First-principles data

## antiperovskite Y₃TlC(310) surface
r2SCAN results
surface energy per unit area: 1.49 J/m2

## orthorhombic ZrAs₂ in No. 62
r2SCAN results
net magnetic moment μ: 0.00 μB/atom

## monoclinic In₂GeI₈ in No. 12
r²SCAN+rVV10 results
bulk elastic modulus: 10 GPa

## trigonal In₂BiSe(11-23) surface in No. 164
r²SCAN+rVV10 results
WF: 4.83 eV

## hexagonal AgCuGa₂O₄ in No. 187
derived from DFT (r²SCAN) results
r2SCAN mean-field band gap underlying one-shot GW: 0.59 eV

## Ta4NiGa in P4/mcc, (221) surface, no spin
r2SCAN results
WF: 4.26 eV

## monoclinic Ta₂V₂C₃ in No. 12
r2SCAN results
D_calc: 10.51 g/cm^3
signed distance to the hull of all other phases (positive above): 2 meV per atom
E_coh: 7.55 eV per atom
total DOS at the Fermi energy: 0.50 per eV per atom

## orthorhombic La₂Co₃ in No. 64
r2SCAN results
atomic volume: 20.0 A^3/atom
observed: volume = 19.59 Å³/atom (diffraction)

## orthorhombic NaSi₂N₃ in No. 36
AFQMC on cohesion (with the RPA's size correction) results
auxiliary-field QMC cohesive energy E_coh: 5.41 eV per atom
correlation share of E_coh: 37.7 %

## tetragonal AgFe₂AlTe₄(102) surface in No. 121
r²SCAN+rVV10 results
surface energy per unit area: 0.46 J/m2

## cubic ZrAuIn in No. 216
r2SCAN results
net magnetic moment μ: 0.00 μB/atom

## orthorhombic Ba₂CdTe₃ in No. 62
HSE06, with r²SCAN's spin-orbit correction results
calculated cell absorber Eg: 1.97 eV

## monoclinic Nb₅Se₈ in No. 12
r²SCAN+rVV10 results
atomic volume: 20.8 A^3/atom

## tetragonal TiGa₂ in No. 141
r2SCAN results
net magnetic moment μ: 0.00 μB/atom

## Fe3Co4Si in I4/mmm
r²SCAN, harmonic results
lowest Γ-point optical phonon frequency (r2SCAN, negative if imaginary): 204 cm-1
highest q = 0 phonon frequency from the analytic part of the r2SCAN dynamical matrix: 339 cm-1
lowest cell-doubling phonon frequency (r2SCAN, negative if imaginary): 120 cm-1
r2SCAN most negative phonon frequency (0 if no imaginary modes): 0 cm-1
maximum phonon frequency (r2SCAN): 344 cm-1
r2SCAN phonon frequency averaged over all modes: 243 cm-1

## monoclinic Ca₂CuGe₂ in No. 12
r2SCAN results
bulk elastic modulus: 61 GPa